First-principles data

Formula  Symmetry  Functional  Mean atomic volume [Å3/atom]  expt.
TiNbMoIr  F-43m, #216  r²SCAN  15.7  -
C6H6N2O4  Pc, #7  r²SCAN+rVV10  8.8  volume 9.41 Å³/atom (298 K, diffraction)
ScCu2In  P6_3/mmc, #194  r²SCAN  16.6  ScCu2In (Fm-3m): volume 16.09 Å³/atom (diffraction)
Sr3CrAs3  Cmce, #64  r²SCAN+rVV10  28.4  -
SrAgSb  P2_1/m, #11  r²SCAN+rVV10  26.9  SrAgSb (P63/mmc): volume 27.93 Å³/atom (diffraction)
Sc3BBi  Pm-3m  r²SCAN  20.4  -
La2ScSn  P4/mmm, #123  r²SCAN  29.2  -
C8H9NO6  P-1, #2  r²SCAN+rVV10  8.9  volume 9.61 Å³/atom (296 K, diffraction)
Hg3In4Cl4  Amm2  r²SCAN+rVV10  27.9  -
Ni2RhZn2  C2/m, #12  r²SCAN  12.2  -
Pd7ZnSb2As2  I4/mmm, #139  r²SCAN  18.8  -
Cr2CAs  R-3m  r²SCAN  12.1  -
Ca2RuIr3Ga4  P-4m2, #115  r²SCAN  18.2  -
Na3CdF6  R-3  r²SCAN  14.5  -
YVW2O8  P2/c  r²SCAN+U  11.9  -
Ti2BiSe  P2_1/c, #14  r²SCAN  20.6  -